Simulation summary

As measured, CsVBr3 (CsNiCl3 type, P63/mmc) has an ordered moment of 1.87 μB (for V, neutron diffraction). Calculations on CsVBr3 (P63/mmc) (spins ferromagnetic) with PW91 yield a largest local spin magnetic moment μ_spin of 1.976 Bohr magnetons.
With PBEsol+U, we obtain for Cs₂MnTe₂ (Ibam) a largest local spin magnetic moment μ_spin of 4.544 Bohr magnetons.
Calculations on Hf₂TiVO₈ (Cmm2) with SCAN yield a largest local spin magnetic moment μ_spin of 0.967 Bohr magnetons.
With PBEsol, we obtain for Bi₂FeAlO₆ (Amm2) (remark: not the ground state) a largest local spin magnetic moment μ_spin of 3.121 Bohr magnetons.
With PBE, we obtain for Nd₂O₂S (P-3m1) a largest local spin magnetic moment μ_spin of 2.816 Bohr magnetons.
With PBE+U, we obtain for NaTlCrO₃ (Pna2₁) a largest local spin magnetic moment μ_spin of 2.080 Bohr magnetons.
Calculations on Li₂CuF₄ (P2₁/c) with PBE yield a largest local spin magnetic moment μ_spin of 0.687 Bohr magnetons.
In experiments on NiI2 (R-3m), the ordered moment is 1.6 μB (for Ni, at 4.2 K). With rev-vdW-DF2, we obtain for CdCl2-type NiI2 (R-3m) (remark: not the ground state) a largest local spin magnetic moment μ_spin of 1.186 Bohr magnetons.